DFT results

Compound  Symmetry  System  Functional  Result  measured
Ni1 O7 Re1 Sb1  P-3  -  r2SCAN+U+rVV10  highest magnetic moment on any atom 1.72 μB; μ_0M 0.00 T; FM stabilisation energy against the most favourable competing order -2 meV per magnetic atom  -
As2 Ca3 Cd1 Se2 Zn1  R3m  neutral selenium-site vacancy (V_Se), μ_Se at the Se-rich limit  r²SCAN  E_f 5.13 eV  -
Al1 Ge1 Li1 O4  P4_122  -  r2SCANh  ΔE_f -2.52 eV per atom  -
Nb2 O7 Sn1  C2/c  (1 1 -1)-oriented surface  r²SCAN  E_surf 1.01 J/m²  -
chalcopyrite silver aluminium sulfide  I-42d  -  HSE  calculated bandgap energy 3.21 eV  band gap 3.19 eV (single crystal, 300 K, thermoreflectance)
Ba2 Ni1 O6 Pt1  P2_1/m  -  r2SCAN+U  magnetic moment per atom 0.00 μ_B/atom  -
KSr2Cr4P4  P4/nmm  -  r2SCAN+rVV10  ΔE_f -0.71 eV per atom  -
Cs1 N12 Si6 Ta3  P-62m  compare: mixture  DFT-LDA  V_0 (LDA) 12.63 Å3/atom; formation energy in the local density approximation -1.400 eV per atom; LDA max. site moment 0.00 μB  -
rutile-type silicon dioxide  -  -  r²SCAN  ΔE_f -2.88 eV per atom  formation enthalpy -874.4 kJ/mol (stishovite, 298 K)
Co2 Mn1 Sn3  Cmmm  (0 0 1)-oriented surface  r²SCAN  adsorption energy of intact H2O (r²SCAN) -0.51 eV  -
Al2 O6 U1  P-31m  -  r2SCANh  calculated direct band gap 2.73 eV; bandgap calculated with spin–orbit coupling (SOC) 2.48 eV; ρ 6.95 g cm⁻³; formation energy ΔE_cp relative to the most competing phases 25 meV/atom  -
As4 S4 Sc7 Sr1  Pmmm  -  r²SCAN  modulus of elasticity in shear 59 GPa; modulus of elasticity 144 GPa  -
Mn1 O6 Ti2  P4_2/mnm  (1 1 0)-oriented surface, on: anion  r2SCAN+U  H adsorption energy at an anion site -2.65 eV  -
Cs1 K1 O6 Rb2 Te2  P-3  -  r2SCAN+rVV10, without spin-orbit coupling, averaged at 300 K, over all directions  avg. m_h* 1.68 m0  -
Br3 Cs2 F2 In1  P4/mmm  -  r2SCAN+rVV10  ΔE_f -2.14 eV per atom  -
Ba1 Na2 Pb2 Se3 Te1  R3m  -  r2SCAN+rVV10  ρ 5.82 g cm⁻³; formation energy ΔE_cp relative to the most competing phases 21 meV/atom; energy of cohesion 3.55 eV per atom  -